{"compound": "BaPb₃S₄", "space_group": "Cmmm", "system": "+1.6% uniaxial strain along [010], other dimensions held", "method": "EV93", "calculated band-gap energy [eV]": 1.44}
{"compound": "SnSb4Se7", "space_group": "P-3m1", "method": "r2SCAN+rVV10", "calculated band-gap energy [eV]": 0.17}
{"compound": "Mg₃HgS₄", "space_group": "Cmmm", "method": "PBE0", "calculated band-gap energy [eV]": 1.80}
{"compound": "PtCoO2", "space_group": "R-3m", "system": "+1.5% shear strain between [1-100] and [11-20]", "lab value": "unstrained PtCoO2 (delafossite 3R, R-3m): band gap 0 eV (metallic, no gap)", "method": "r2SCAN+SOC", "calculated band-gap energy [eV]": 0.00}
{"compound": "SC16 GaAs", "space_group": "Pa3̄", "system": "+2.25% biaxial strain in the (111) plane", "lab value": "unstrained GaAs (phase not stated): band gap 1.43 eV (E0 gap)", "method": "HSE06", "calculated band-gap energy [eV]": 0.00}
{"compound": "chalcopyrite MgGeP₂", "lab value": "MgGeP2 (sphalerite, F-43m): band gap 2.0 eV", "method": "evGW0@r2SCAN", "calculated band-gap energy [eV]": 2.10}
{"compound": "K3MgCoBiO6", "space_group": "C2", "method": "HSE06", "calculated band-gap energy [eV]": 2.41}
{"compound": "Bi2Ti4O11", "space_group": "C2/m", "lab value": "Bi2Ti4O11 (monoclinic, C2/c): optical gap 3.24 eV (powder, UV-Vis diffuse reflectance)", "method": "TASK", "calculated band-gap energy [eV]": 3.00}